Ti<sub>4</sub>NiPd (space group P4/mmm); hybrid DFT (HSE06) (remark: without LO-TO splitting); ω<sub>max</sub>(Γ) 335 1/cm
FeLa<sub>2</sub>TiO<sub>6</sub> (space group P2<sub>1</sub>/c); DFT (r2SCAN); net magnetization 0.40 Bohr magnetons per atom
CuTi<sub>2</sub>Sb<sub>2</sub>P (space group Cm); hybrid DFT (HSE06); V/N 18.0 Å3/atom
scheelite HfGeO<sub>4</sub>, (001)-plane biaxial strain: +2.4%; SevenNet-l3i5 (machine-learned potential); energy relative to the unstrained structure 15.85 meV/atom; mean in-plane stress σ<sub>∥</sub> (positive = tensile) 9.776 GPa
Rh<sub>2</sub>Sb (space group P6<sub>3</sub>/mmc); HSE12s; calculated band gap 0.00 eV
CsAgHfF<sub>6</sub> (space group P312), +6.75% [1-100]/[11-20] shear strain; HSE12 (remark: without LO-TO splitting); ω<sub>max</sub>(Γ) 581 1/cm
InGa<sub>4</sub>N<sub>5</sub> (space group I-4); DFT (PBEsol); calculated direct band gap 1.137 eV; vs experiment: InGa4N5 (alloy, P63mc): band gap 2.58 eV (film, 51 nm, band-edge photoluminescence peak)
WAg2Ni (space group P4/mmm); DFT (LDA); DOS within ~0.2 eV of E<sub>F</sub> 1.235 states/eV per atom; ⟨v<sub>F</sub>⟩ 2.734 10⁵ m/s